DFT results

compound & symmetry & system & method & remark & result & expt. \\
\hline
CaClI & C2/m & at 1.5 GPa & PBE0 & - & computed smallest valence-to-conduction band gap at the same k-point 6.165 eV & - \\
In$_3$AlSb$_3$As & Cm & -0.5% uniaxial strain along [100] & B3PW91 & - & computed smallest valence-to-conduction band gap at the same k-point 0.927 eV & - \\
Cd$_4$S$_3$Te & Cm & -1.5% uniaxial strain along [100] & PBEsol+D3(BJ) & - & computed smallest valence-to-conduction band gap at the same k-point 0.450 eV & - \\
Ba$_3$OTe$_2$ & P-3m1 & - & DD-RSH-CAM & - & computed smallest valence-to-conduction band gap at the same k-point 2.804 eV & - \\
In2GaP2As & P3m1 & - & DFT-HSE06 & - & computed smallest valence-to-conduction band gap at the same k-point 0.802 eV & - \\
SrMg$_2$Bi$_2$ & I4/mmm & -2% biaxial strain in the (001) plane & MN12-SX & - & computed smallest valence-to-conduction band gap at the same k-point 1.125 eV & - \\
Cu$_2$CdSiSeTe$_3$ & Cm & -2% uniaxial strain along [100] & DFT (LDA) & - & computed smallest valence-to-conduction band gap at the same k-point 0.243 eV & - \\
GaAlAs$_2$ & P2/m & - & HISS & - & computed smallest valence-to-conduction band gap at the same k-point 0.968 eV & - \\
RhAsSe & P213 & - & DFT-r2SCAN & - & computed smallest valence-to-conduction band gap at the same k-point 1.555 eV & - \\
indium monosulfide & Pnnm & +1.6% biaxial strain in the (001) plane, other dimensions held & DFT-HSE06 & doubtful: the result may owe much to the strain of another method's geometry & computed smallest valence-to-conduction band gap at the same k-point 2.466 eV & unstrained InS (Pnnm): smallest direct gap = 2.45 eV (single crystal, 290 K, electroreflectance) \\
ZnSb$_2$Te & R3m & - & HISS+SOC & - & computed smallest valence-to-conduction band gap at the same k-point 0.334 eV & - \\
MgTiN$_2$ & R-3m & on the lattice of MgZrN2 & AM05 & - & computed smallest valence-to-conduction band gap at the same k-point 1.201 eV & - \\
K2Ag2ThS4 & C2/m & +0.8% uniaxial strain along [100] & revTPSS & - & computed smallest valence-to-conduction band gap at the same k-point 1.599 eV & - \\
CuBTeSe & Cc & - & DFT-HSE06 & - & computed smallest valence-to-conduction band gap at the same k-point 1.943 eV; directionally averaged hole effective mass (harmonic mean) 0.253 m_0; G$_{VRH}$ 47.35 GPa; Hill-averaged Young's modulus 119.1 GPa; Hill-averaged Poisson ratio 0.258; longitudinal sound velocity v$_l$ (polycrystalline) 4.894 km/s & - \\
α-magnesium antimonide & - & +0.5% uniaxial strain along [0001] & TASK & - & computed smallest valence-to-conduction band gap at the same k-point 2.855 eV & - \\
Ca2LaTaO6 & R-3 & - & B3LYP & - & computed smallest valence-to-conduction band gap at the same k-point 5.872 eV; G$_{VRH}$ 66.31 GPa; Hill-averaged Young's modulus 169.9 GPa; C$_{11}$ 241.5 GPa; C$_{12}$ 104.1 GPa; C$_{13}$ 70.21 GPa & - \\
Ga5PAs3Sb & R3m & - & DFT-HSE06 & - & computed smallest valence-to-conduction band gap at the same k-point 0.456 eV & - \\
zinc tin arsenide & P-4m2 & - & DFT-r2SCAN & doubtful: the gap is so narrow that the bands may be crossed or inverted & computed smallest valence-to-conduction band gap at the same k-point 0.117 eV & ZnSnAs2 (I-42d): band gap = 0.73 eV \\
Tl$_2$HgSiSe$_4$ & I-42m & +3.6% shear strain between [110] and [001] & DFT-HSE06 & - & computed smallest valence-to-conduction band gap at the same k-point 1.477 eV; strain energy per atom 0.716 meV atom⁻¹; σ$_{shear}$ 0.238 GPa & - \\
SrB$_2$SiO$_6$ & R-3 & on the lattice of CaB2SiO6 & DFT-HSE06 & - & computed smallest valence-to-conduction band gap at the same k-point 7.773 eV & - \\
rutile HfO2 & P42/mnm & - & HSEsol & - & computed smallest valence-to-conduction band gap at the same k-point 5.479 eV & HfO2 (monoclinic, P21/c): smallest direct gap = 5.61 eV (powder, 300 K, diffuse reflectance) \\
Al3NP2 & Imm2 & at 5 GPa & WC & doubtful: the gap is so narrow that the bands may be crossed or inverted & computed smallest valence-to-conduction band gap at the same k-point 0.112 eV & - \\
LiLaPtSn & F-43m & on the lattice of LiScPtSn & sX-LDA & - & computed smallest valence-to-conduction band gap at the same k-point 1.031 eV & - \\
Cd3Se2Te & P3m1 & +3% biaxial strain in the (0001) plane & PBE0 & - & computed smallest valence-to-conduction band gap at the same k-point 1.672 eV; strain energy per atom 13.30 meV atom⁻¹; average in-plane normal stress (+ tensile, − compressive) 2.226 GPa & - \\
CuGa3P2Te2 & P-4m2 & on the lattice of CuIn3P2Te2 & HISS & - & computed smallest valence-to-conduction band gap at the same k-point 0.869 eV & - \\
cadmium aluminum selenide & I-42m & on the lattice of CuAl2Se4 & rMS-RPBEl & - & computed smallest valence-to-conduction band gap at the same k-point 2.405 eV & unstrained CdAl2Se4 (I-4): band gap = 3.07 eV (single crystal, 85 K, transmittance and reflectance) \\
CaGaH5 & P21 & +3% biaxial strain in the (001) plane, other dimensions held & BLYP+D3(BJ) & - & computed smallest valence-to-conduction band gap at the same k-point 3.224 eV & - \\
ScGaAl$_2$N$_4$ & Cmmm & - & DFT-HSE06 & - & computed smallest valence-to-conduction band gap at the same k-point 3.577 eV & - \\
SrCaHf$_2$O$_6$ & Imm2 & - & DFT-r2SCAN & - & computed smallest valence-to-conduction band gap at the same k-point 4.704 eV & - \\
Na3LiO2 & P-4m2 & - & DFT-PBEsol & - & computed smallest valence-to-conduction band gap at the same k-point 2.394 eV & - \\
Mg$_2$ZnN$_2$ & I4/mmm & -2% uniaxial strain along [100] & PBE0-1/3 & - & computed smallest valence-to-conduction band gap at the same k-point 2.507 eV & - \\
sulfur mononitride & P2$_1$/c & at 6 GPa & r2SCAN+D3(BJ) & doubtful: a label or description may not fit the structure that was computed & computed smallest valence-to-conduction band gap at the same k-point 2.015 eV & - \\